First-principles data

monoclinic Ca2CuGe in P21/m, No. 11; r²SCAN; volume 24.4 Å³ per atom
alpha-Cu2As2O7; r²SCAN; volume 12.6 Å³ per atom [experiment: volume 12.40 Å³/atom (293 K, diffraction)]
weberite-type Ho3TaO7; HSE06 with spin-orbit coupling where it matters, at 300 K (remark: without spin-orbit coupling); density-of-states mass of the electrons in HSE06 1.51 mₑ
LaTa2Ge2 in I4/mmm; r²SCAN; shear modulus 61 GPa; Young's modulus 158 GPa
Ba2Y2O5 in Pbam; r²SCAN; volume 17.9 Å³ per atom
AcTiGe3 in P63/mmc, (10-10) surface; r²SCAN; surface energy 1.07 J/m²
orthorhombic Ba4(CN2)N2 in Pnma, No. 62; r²SCAN; shear modulus 16 GPa; Young's modulus 42 GPa
bcc Fe; r²SCAN; density 7.90 g/cm³; energy above competing phases 0 meV/atom; cohesive energy 4.66 eV/atom; states at Fermi level 0.73 per eV per atom [experiment: density 7.87 g/cm³ (α), cohesive energy 416.3 kJ/mol (298 K)]
orthorhombic Mg2CdZn2Se5 in Imm2, No. 44; HSE; computed least direct gap 2.43 eV; computed band gap with spin-orbit coupling 2.35 eV
monoclinic Mg16Hf7TcO32 in C2/m, No. 12; r²SCAN; volume 12.7 Å³ per atom
cubic PbSn3Te4 in Pm-3m, No. 221; r2SCAN+rVV10; formation energy -0.33 eV per atom
monoclinic Ti2TaC3 in C2/c, No. 15; r²SCAN; volume 10.5 Å³ per atom
orthorhombic CaB4 in Pnma, No. 62, (210)-oriented surface; the study of adsorption in HSE06+D4 (starting from r2SCAN's structures); adsorption energy of O by HSE06+D4 -2.42 eV; adsorption energy of S by HSE06+D4 -2.27 eV; adsorption energy of O less that of S by HSE06+D4 -0.151 eV
monoclinic Li2CuO2 in C2/m, No. 12; r²SCAN; density 3.98 g/cm³; energy above competing phases 31 meV/atom; cohesive energy 4.07 eV/atom [experiment: Li2CuO2 (Immm): density 3.68 g/cm³ (single crystal, X-ray diffraction)]
hexagonal TiFe6Ge6 in P6/mmm, No. 191; r²SCAN; largest atomic moment 2.51 μB; magnetisation 0.00 T; size of the spin polarisation at Fermi level 0.00 %; lead of parallel spins over the best other order -31 meV per magnetic atom [experiment: ordered moment 1.68 μB (for Fe, 2 K, powder neutron diffraction)]
monoclinic Cs3CdTe3 in C2/m, No. 12; r2SCAN+rVV10; shear modulus 9 GPa; Young's modulus 22 GPa
tetragonal BaS3 in P-421m, No. 113; an optimally tuned hybrid (PBE-based); tuned share of exact exchange at short range 28.5 %; spread of the Wannier function that it's tuned on 2.43 Å²
rhombohedral CaLu2Co9 in R-3m, No. 166, (0001)-oriented surface; r²SCAN; surface energy 1.88 J/m²
hexagonal La10Sb3Te3 in P-62m, No. 189; r2SCAN+rVV10; shear modulus 31 GPa; Young's modulus 80 GPa
monoclinic Ca2Sb2O5 in P21/m, No. 11, (100)-oriented surface; r²SCAN; ionization potential 5.08 eV
triclinic NiV2O6 in P-1, No. 2; r2SCAN+rVV10; density 4.48 g/cm³; energy above competing phases -14 meV/atom; cohesive energy 5.83 eV/atom
rhombohedral Dy6IrO12 in R-3, No. 148; HSE (remark: 4f levels left out); computed band gap 1.99 eV
tetragonal Cu2PtGa in P4/mmm, No. 123; r²SCAN; volume 13.1 Å³ per atom
cubic GaP; HSE; computed band gap 2.26 eV [experiment: band gap 2.3 eV (zinc-blende, indirect)]
hexagonal Hf6CoAl2 in P-62m, No. 189; r²SCAN; formation energy -0.33 eV per atom
hexagonal Ti3GeN2 in P63/mmc, No. 194; r²SCAN; shear modulus 125 GPa; Young's modulus 313 GPa
triclinic Y7Cu3Te12 in P1, No. 1; r2SCAN+rVV10; computed band gap 0.68 eV
monoclinic Mg2InSbN4 in Pc, No. 7; r2SCAN+rVV10; bulk modulus 132 GPa
La3ScO in Pm-3m, (111) surface; r2SCAN+rVV10; surface energy 1.17 J/m²
ZrNiSn half-Heusler; the study of doping limits (r2SCAN, against HSE06's band edges); n-type doping limit below the conduction-band bottom -1.02 eV; p-type doping limit above the valence-band top -0.47 eV
CsAlO2 in Fd-3m; GGA-PBEsol; formation energy -2.57 eV per atom
orthorhombic NbRhP in Pnma, No. 62, (210)-oriented surface; r²SCAN; work function 4.45 eV